DFT results

Within r2SCAN, Pt2 Zn1 Zr1 [Pmmn] is found to have a bulk elastic modulus of 191 GPa.
Cu1 In4 Rh3 [I4/mmm] was studied in r2SCAN, where its bulk elastic modulus equals 148 GPa.
Ga1 Rh1 Ta1 [P6$_{3}$/mmc] was studied in r2SCAN, where its bulk elastic modulus equals 212 GPa.
Within r2SCAN, In3 Ir2 Sn1 Sr2 [Cm] is found to have a bulk elastic modulus of 63 GPa.
In experiments on Ca1 F6 Ti1 (Fm-3m), the bulk modulus is 29 GPa (powder, 295 K, high-pressure X-ray diffraction). Within r2SCAN, Ca1 F6 Ti1 [Fm-3m] is found to have a bulk elastic modulus of 64 GPa.
Ni1 P4 [P2$_{1}$/c] was studied in r2SCAN, where its bulk elastic modulus equals 99 GPa.
Co1 Mn1 Si2 Y2 [P-4m2] was studied in r2SCAN, where its bulk elastic modulus equals 89 GPa.
Within r2SCAN, Bi4 Fe1 S7 [C2/m] is found to have a bulk elastic modulus of 38 GPa.
Within r2SCAN, C2 Ti1 Zr2 [C2/m] is found to have a bulk elastic modulus of 174 GPa.
Within r2SCAN+rVV10, C$_{30}$H$_{34}$Co$_{2}$N$_{4}$O$_{8}$ [P-1] is found to have a bulk elastic modulus of 18 GPa.
Within r2SCAN, Cs1 Nd1 O2 [P6$_{3}$/mmc] is found to have a bulk elastic modulus of 76 GPa.
Within r2SCAN, Y8AsP3S4 [R-3m] is found to have a bulk elastic modulus of 91 GPa.